Computed values

| crystal | symmetry | system | functional | result | measured |
|---|---|---|---|---|---|
| rock-salt YTe | - | no spin | r2SCAN+rVV10 | volume 29.0 Å³ per atom | YTe (Fm-3m): volume = 28.57 Å³/atom (diffraction) |
| YMoO3 | Pnma | - | HSE06+D3 | net magnetic moment 0.00 μB per atom | - |
| (0 0 1)-oriented MgMnGe surface | P4/nmm | - | DFT (r2SCAN) | work function 3.46 eV | - |
| FeCo5Al4 | P4/mmm | - | DFT (r2SCAN) | formation energy -0.46 eV per atom | - |
| La(CN2)Cl | P2_1/m | - | DFT (r2SCAN) | lattice thermal conductivity in its best direction at 300 K by the Boltzmann equation in r2SCAN 4.24 W/(m K) | - |
| La2NiTiO6 | P2_1/m | - | Meep, on r2SCAN+U with the gap of HSE06 | wire-grid extinction ratio at 365 nm 0.2 dB; wire-grid transmittance at 365 nm 96 % | - |
| Hf2CuGe4 | Cmcm | (170) surface | DFT-LDA | surface energy 1.72 J/m² | - |
| (1 1 1)-oriented orthorhombic Co2P surface | - | - | DFT (r2SCAN) | work function 4.69 eV | - |
| Sc2InO | P6_3/mmc | temperature: 300, grain: 20, mass of: In, mass: 60.0 | Boltzmann equation in r2SCAN, with In's mass set to 60 | mean width of the phonons, as a share of their frequency, at 300 K by the Boltzmann equation in r2SCAN, with one element's mass changed 0.72 %; share of the lattice thermal conductivity that is tunnelling between modes at 300 K by the Boltzmann equation in r2SCAN, with one element's mass changed 0.80 %; share of the heat-carrying phonons' scattering that is by four-phonon collisions at 300 K by the Boltzmann equation in r2SCAN, with one element's mass changed 9.0 %; free path beyond which half of the heat is carried at 300 K by the Boltzmann equation in r2SCAN, with one element's mass changed 24.6 nm | - |
| Pr2Ga | Pnma | - | rev-vdW-DF2 | volume 28.2 Å³ per atom | volume = 28.10 Å³/atom (diffraction) |
| CrF3 | R-3c | - | r2SCAN+U | calculated band gap 3.56 eV | - |
| cubic SrTiO3 | Pm-3m | - | r2SCANh, of the electrons alone, at long wavelengths | birefringence 0.000; refractive index 2.287 | refractive index = 2.41 (cubic, 298 K); SrTiO3 (phase not stated): size of the birefringence = 0.0024 (single crystal, fully 18O-substituted, approximate low-temperature maximum, under 1.40 kV/cm along [110], rotating analyzer) |
| Ba3Ga4O9 | P-1 | - | DFT (r2SCAN) | lattice thermal conductivity in its best direction at 600 K by the Boltzmann equation in r2SCAN 1.12 W/(m K) | - |
| HfCu | Cmcm | - | DFT (r2SCAN) | ratio of the second-greatest to the greatest of the three principal plasma energies 0.98; share of sunlight that a flat surface absorbs 40 %; plasmonic quality −ε1/ε2 at 1064 nm 0.26; reflectance at 1064 nm 65 %; contrast of the reflectance between polarisations at 1064 nm 6 points | - |
| TlSb | P6_3mc | - | DFT (r2SCAN) | shear modulus 17 GPa; Young's modulus 43 GPa | - |
| MgNi2Sb | Fm-3m | - | DFT (r2SCAN) | volume 14.3 Å³ per atom | volume = 13.84 Å³/atom (diffraction) |